First-principles data

[GGA-PBE] titanium diselenide, ultrathin sheet, in-plane εxx = εyy = +1.2%: calculated band gap = 0.0 eV
[GGA-PBE] NaCl-type rubidium bromide: volume = 43 Å³/atom; vs expt.: volume 40.65 Å³/atom (diffraction)
[GGA-PBE] Cd2S2SeZn (space group Imm2), (010) plane strained biaxially by -2.4%, remaining dimensions unchanged: lowest optical phonon at the zone centre (negative if imaginary) = 43.77 cm⁻¹
[PET-OMAD-S (machine-learned potential)] Al2BIn3N6 (space group P3m1): volume = 12 Å³/atom
[HSE06@PBE] HZO (space group Cmmm), under uniaxial strain of +3% in the [100] direction: calculated smallest direct gap = 5.470 eV
[SevenNet-l3i5 (machine-learned potential)] Cd2Mg2S3Se (space group P3m1): lowest optical phonon at the zone centre (negative if imaginary) = 34.49 cm⁻¹
[MACE-MPA-0 (machine-learned potential)] FePt3 (space group P4/mmm), (001) in-plane biaxial strain of +1.2%: energy relative to the unstrained cell = 4.010 meV/atom, mean in-plane stress, positive in tension = 3.462 GPa
[GGA-PBEsol] β-copper pyrophosphate (remark: not the ground state): shortest distance from Cu to its first shell of neighbours = 1.910 Å, longest distance from Cu to its first shell of neighbours = 1.976 Å
[GGA-PBE] Hf4N5Zr (space group R-3m), (0001) in-plane biaxial strain of -1.5%: density of states within about 0.2 eV of the Fermi level = 0.312 states/eV per atom, energy relative to the unstrained cell = 7.729 meV/atom, mean in-plane stress, positive in tension = -7.224 GPa
[MACE-MPA-0 (machine-learned potential)] tantalum phosphide (space group P-6m2): lowest optical phonon at the zone centre (negative if imaginary) = 202.8 cm⁻¹
[r²SCAN] Hf3Ti2WN6 (space group Pm): density of states within about 0.4 eV of the Fermi level = 0.355 states/eV per atom
[MACE-MPA-0 (machine-learned potential)] GaAlP2 (space group R3m), R3m order with 38% unlike pairs: energy relative to the R3m order with 25% unlike pairs = 1.122 meV/atom
[revTPSS] O8Si3Sn (space group C2/m): mean electron effective mass = 0.35 m_e
[GGA-PBEsol] HfMgO6SnZn (space group R3), under uniaxial strain of +2.4% in the [0001] direction: calculated band gap = 3.0 eV
[GGA-PBE] technetium mononitride (space group Pm-3m): lattice constant a = 4.031 Å, density = 8.509 g/cm³, mean distance to the nearest neighbour = 2.016 Å, shortest distance from Tc to its first shell of neighbours = 2.016 Å, longest distance from Tc to its first shell of neighbours = 2.016 Å
[HSE] CdCl4Hg, ultrathin sheet: electron affinity = 4.4 eV
[GGA-PBE] AgPt (space group P4/mmm): density = 15.20 g/cm³, mean distance to the nearest neighbour = 2.794 Å, lattice constant a = 2.794 Å, lattice constant c = 4.238 Å, mean distance from the Ag site to its 12 nearest neighbours = 2.863 Å
[GGA-PBEsol] Ba2HfS6V (space group P-3m1) (remark: doubtful): density of states within about 0.2 eV of the Fermi level = 0.332 states/eV per atom, spin polarisation near the Fermi level = 48.14 %, largest spin moment on one atom = 0.367 μB
[GGA-PBE] beta-Ta (space group P42/mnm): lattice constant a = 10.24 Å, lattice constant c = 5.336 Å, density = 16.10 g/cm³, mean distance to the nearest neighbour = 2.734 Å, shortest distance from Ta to another atom = 2.661 Å; vs expt.: a = 10.194, c = 5.313 Å (β), density 16.326 g/cm³ (β)
[HSE06@PBE] Li2NbO6Ta (space group R3), (0001) in-plane biaxial strain of +0.75%: calculated band gap = 6.0 eV
[GGA-PBE] Na2PtO2 (space group Immm), +1.5% uniaxial strain along [001]: longest distance from O to its first shell of neighbours = 2.071 Å, mean transverse strain = -0.314 %
[r²SCAN] Mo3N6NbZr2 (space group P3m1): density of states within about 0.4 eV of the Fermi level = 0.479 states/eV per atom, spin polarisation near the Fermi level = -4.59 %
[WC] aluminum nitride, under uniaxial strain of +3.6% in the [11-20] direction: volume = 11 Å³/atom; vs expt.: unstrained AlN (P63mc): volume 10.43 Å³/atom (diffraction)
[LDA] HfN2V (space group P4/mmm), FM state: density of states within about 0.4 eV of the Fermi level = 0.753 states/eV per atom, largest spin moment on one atom = 0.004 μB